Computed values

crystal; symmetry; system; functional; remark; result; experiment
BaSr2Y6O12; P-6; -; r²SCAN; -; magnetic moment 0.00 μB per atom; -
Nb5GaC2; Immm; -; r²SCAN; -; magnetic moment 0.00 μB per atom; -
CdZnGe2P4; I-4; (103) surface plane; r²SCAN+rVV10; may be polar; surface energy 0.99 J/m²; -
wurtzite-stannite Cu2CdSiSe4; -; -; r²SCAN; -; "density 5.40 g/cm³; energy above competing phases -2 meV/atom; cohesive energy 3.43 eV/atom"; -
Li3LaAs2; P-3m1; (01-13) surface plane; r²SCAN+rVV10; -; surface energy 0.85 J/m²; -
ordered HgSe0.5S0.5; P-4m2; -; r²SCAN+rVV10; -; volume 27.3 Å³ per atom; -
K2SrCdP2; Pmc21; -; r²SCAN; -; bulk modulus 32 GPa; -
Ba4Ti3O10; Fmm2; -; DD-r²SCANH with spin-orbit coupling; -; excess of the least direct gap over the band gap by DD-r2SCANH 0.18 eV; -
huntite-type neodymium gallium borate; -; -; Meep, on r²SCAN with the gap of HSE06; -; "wire-grid extinction ratio at 193 nm -0.1 dB; wire-grid transmittance at 193 nm 96 %"; -
Ca3Al2Si3O12; Ia-3d; -; r²SCAN; -; magnetic moment 0.00 μB per atom; -
hafnium disilicide; P6222; -; r²SCAN; -; magnetic moment 0.00 μB per atom; -
Mo2Si; I4/mcm; (101) surface plane; r²SCAN; -; surface energy 2.46 J/m²; -
Ti2Si; I4/mcm; -; r²SCAN; -; volume 15.4 Å³ per atom; -
NaHf3S6; P-3m1; -; r²SCAN+rVV10, from the Fermi surface; -; mean plasma frequency 2.64 eV; -
Pr6MoO12; R-3; -; r²SCAN+rVV10; 4f levels left out; theoretical band gap 2.50 eV; -
MgRh2Ge2O8; Imm2; -; r²SCAN+U; -; volume 11.3 Å³ per atom; -
CuMn2O5; C2/c; -; harmonic phonons in HSE06 (with PBEsol+U's Born charges); -; "highest phonon at Γ without the LO shift by HSE06 869 cm⁻¹; most imaginary phonon (negative, or 0 if there is none) by HSE06 -98 cm⁻¹; lowest optical phonon at Γ (negative if imaginary) by HSE06 -98 cm⁻¹; lowest phonon among the waves that double the cell (negative if imaginary) by HSE06 -95 cm⁻¹; top of the phonon spectrum by HSE06 895 cm⁻¹"; -
Ta3B2; P4/mbm; -; r²SCAN; -; formation energy -0.74 eV per atom; -
SrCaTi2Ge2O10; P21; -; r²SCAN; -; formation energy -2.86 eV per atom; -
hexagonal zinc monoselenide; -; -; r²SCAN+rVV10; -; "shear modulus 29 GPa; Young's modulus 77 GPa"; ZnSe (F-43m): shear modulus = 29 GPa (polycrystal, 298 K), Young's modulus = 69 GPa
Y3Rh; Pnma; -; r²SCAN; -; theoretical band gap 0.00 eV; band gap = 0 eV (a metal, no gap)
C4A3; I-43m; -; Boltzmann equation in r²SCAN; -; mean width of the phonons, as a share of their frequency, at 300 K by the Boltzmann equation in r2SCAN 1.45 %; -
GdAu; Cmcm; (010) surface; r²SCAN; -; surface energy 0.99 J/m²; -
Cu2Al2Te3Se; C2; -; r²SCAN; -; theoretical band gap 1.42 eV; -
hexagonal elpasolite Cs2NaCrF6; -; -; r²SCAN+U; -; formation energy -3.14 eV per atom; -
V5B6; Cmmm; -; isotropic Eliashberg theory in r²SCAN; -; superconducting temperature by isotropic Eliashberg theory 0.0 K; -
Ga2VO4; P4122; temperature: 300, grain: 50; r²SCAN+U; -; "share of the heat-carrying phonons' scattering that is by four-phonon collisions at 300 K by the Boltzmann equation in r2SCAN+U 2.2 %; free path beyond which half of the heat is carried at 300 K by the Boltzmann equation in r2SCAN+U 181.4 nm; share of the lattice thermal conductivity in r2SCAN+U at 300 K that is left in grains of 50 nm 29.3 %"; -
Mg2TeS; R3m; -; Boltzmann equation in r²SCAN+rVV10; -; "share of the lattice thermal conductivity that is tunnelling between modes at 300 K by the Boltzmann equation in r2SCAN 0.59 %; ratio of the best direction's lattice thermal conductivity to the worst's at 300 K by the Boltzmann equation in r2SCAN 1.51; lattice thermal conductivity in its worst direction at 300 K by the Boltzmann equation in r2SCAN 8.47 W/(m K); mean width of the phonons, as a share of their frequency, at 300 K by the Boltzmann equation in r2SCAN 0.92 %; mean lattice thermal conductivity at 300 K by the Boltzmann equation in r2SCAN 11.36 W/(m K); mean lattice thermal conductivity in r2SCAN with dispersion forces at 300 K in grains of 20 nm 3.52 W/(m K)"; -
CeRh2Si; Cmcm; (170) surface plane; r²SCAN; -; work function 3.71 eV; -
Ba2CoO3; Immm; -; r²SCAN+rVV10; -; formation energy -2.33 eV per atom; -
Gd2ReO5; P4/n; -; r²SCAN; -; volume 13.1 Å³ per atom; volume = 13.13 Å³/atom (diffraction)
Y3Ru; Pnma; -; r²SCAN; -; formation energy -0.29 eV per atom; -